| Formula | Space group | Case | Functional | Remark | Maximum zone-center phonon frequency (no LO-TO splitting) [cm⁻¹] | expt. |
|---|---|---|---|---|---|---|
| Fe2P-type BaI2 | - | - | PBEsol | without LO-TO splitting | 111 | - |
| Hg2Zn2Se3Te | Cm | - | PBEsol | without LO-TO splitting | 211 | - |
| Tl2BaCd2O4 | C2/m | - | HSE06 | without LO-TO splitting | 488 | - |
| GaBrI2 | C2/m, #12 | at 4.5 GPa | PET-OMAD-S+D3(BJ) (machine-learned potential) | without LO-TO splitting | 298 | - |
| ordered Ge0.125Si0.875 | P3m1, #156 | - | r2SCAN | without LO-TO splitting | 506 | - |
| TiSi3C4 | R3m, #160 | - | PET-OMat-S (machine-learned potential) | without LO-TO splitting | 837 | - |
| MgHfIrGa | F-43m | - | PBEsol+D3(BJ)-ATM | without LO-TO splitting | 317 | - |
| LiNbO3-type MgTiO3 | - | +1% uniaxial strain along [11-20] | PBEsol | without LO-TO splitting | 779 | unstrained MgTiO3 (R-3): highest zone-centre phonon = 714 cm⁻¹ (powder, 293 K, Raman spectroscopy) |
| Cd4MgZnSe5Te | Cm | -1% biaxial strain in the (001) plane | r2SCAN | without LO-TO splitting | 300 | - |
| NbAuLi | Cmme, #67 | at 6 GPa | r2SCAN | without LO-TO splitting | 454 | - |
| α-Ga2O3 | R-3c | +3% uniaxial strain along [1-100] | r2SCAN | without LO-TO splitting | 696 | Ga2O3 (corundum, R-3c): highest zone-centre phonon = 686.7 cm⁻¹ (film, Raman scattering) |
| Co4Rh | I4/m | +1% biaxial strain in the (001) plane | PBEsol | without LO-TO splitting | 242 | - |
| Sr2N2Cl | C2/c | -1% biaxial strain in the (001) plane | r2SCAN | without LO-TO splitting | 1271 | - |
| SnCSi6 | P-42m, #111 | - | LDA | without LO-TO splitting | 580 | - |
| CuNb2Sb3 | P-4m2, #115 | - | PET-OMat-S (machine-learned potential) | without LO-TO splitting | 212 | - |
| LuTiNO2 | I2_12_12_1, #24 | - | PBEsol | without LO-TO splitting | 869 | - |